First-principles data

r2SCAN+D3(BJ) gives monoclinic Ge3S2Se6Zr (Pm, monoclinic) a lowest optical phonon frequency at Γ (imaginary shown as negative) of 19.64 cm-1. PBEsol gives orthorhombic CoMnNi4 (Pmm2, orthorhombic) (pressure: 5 GPa) an atomic volume of 10.3 Å^3/atom. PET-OMAD-S (machine-learned potential) predicts that cubic Co4Ge5Si3 (P-43m, cubic) has a G_H of 57.36 GPa, an aggregate Young's modulus Y (VRH) of 153.3 GPa, a maximum zone-centre vibrational frequency of the computational cell of 318.7 cm-1, a CoSi2–CoGe2 mixing energy (Fm-3m endmembers as reference) of 27.75 meV per atom, an isotropic Poisson ratio (VRH) of 0.336 and a longitudinal sound speed in the polycrystalline material of 5.801 km s⁻¹. HSE06 predicts that tetragonal Al4Fe5Si (P4/mmm, tetragonal) (remark: doubtful: the cell isn't fully relaxed) has a calculated energy band gap of 0.00 eV. BEEF-vdW gives tetragonal FeMn2Pb (P4/mmm, tetragonal) a heat of formation of 0.39 eV per atom. r²SCAN predicts that tetragonal AgCo2Ni3 (P4/mmm, tetragonal) has an electronic density of states near the Fermi level (within about 0.4 eV) of 0.909 states/eV per atom, a spin polarization around the Fermi energy of -71.70 %, a maximum zone-centre vibrational frequency of the computational cell of 271.8 cm-1 and a highest spin magnetic moment among all atomic sites of 2.065 μB. PET-OMAD-S (machine-learned potential) predicts that monoclinic InNb2O8Sc (P2, monoclinic) has a K_0 of 166 GPa. GW (G0W0@r2SCAN) gives tetragonal Ga2N4SiZn (I-42m, tetragonal) a calculated energy band gap of 4.19 eV. r2SCAN+SOC gives WMoIrRu (Pmmm) an atomic volume of 14.7 Å^3/atom. PBEsol predicts that orthorhombic HgP2 (Pna21, orthorhombic) has an atomic volume of 22.6 Å^3/atom. v2-sregTM gives rhombohedral AuCa2ClO2 (R-3m, rhombohedral) an electron band mass of 0.58 m_e. BEEF-vdW predicts that tetragonal CuPt2Y (I4/mmm, tetragonal) has an electronic density of states near the Fermi level (within about 0.2 eV) of 0.315 states/eV per atom and a ⟨v_F⟩ of 6.830 10⁵ m/s. r²SCAN predicts that rhombohedral Au2PdZn2 (R-3m, rhombohedral) (biaxially strained by -0.5% in the (0001) plane) has an atomic volume of 15.4 Å^3/atom. In experiments on unstrained AlN (adamantine, P63mc), the band gap is 6.2 eV (300 K). rMS-RPBEl predicts that wurtzite AlN (biaxially strained by -0.8% in the (11-20) plane) has a calculated smallest direct gap of 4.438 eV. HSE06 predicts that trigonal CsF6NaSe (P312, trigonal) (biaxially strained by +1% in the (0001) plane) has a calculated energy band gap of 5.77 eV. r²SCAN gives Li4Sr3SnSiN6 (Cm) a heat of formation of -0.80 eV per atom. Experimentally, CdSiO3 (P21/c) has a band gap of 5.1 eV (powder, 10 K, synchrotron UV-VUV luminescence excitation edge). MS2 predicts that CdSiO3 (R-3) has a calculated energy band gap of 2.64 eV. r²SCAN gives hexagonal N3Nb2Ta (P63/mmc, hexagonal) a heat of formation of -1.29 eV per atom. r²SCAN predicts that rhombohedral AgGaZn2 (R3m, rhombohedral) ([1-100]–[11-20] shear strain: +3.38%) has a lowest optical phonon frequency at Γ (imaginary shown as negative) of 52.76 cm-1. r2SCAN+D3(BJ)-ATM gives cubic Pd3Rh (Pm-3m, cubic) (remark: doubtful) a ⟨v_F⟩ of 2.716 10⁵ m/s. PBEsol gives Li2PtO2 (Immm) (on the lattice of Li2NiO2) a calculated smallest direct gap of 1.599 eV. BEEF-vdW gives cubic CaLi (Pm-3m, cubic) an atomic volume of 31.4 Å^3/atom. r²SCAN predicts that LuNbN2 (P63/mmc) has a direction-averaged hole mass m_h (harmonic mean) of 0.070 m_e. r²SCAN gives TiMo7 (P4/mmm) (-2% biaxial strain in the (001) plane) a lowest optical phonon frequency at Γ (imaginary shown as negative) of 157.7 cm-1.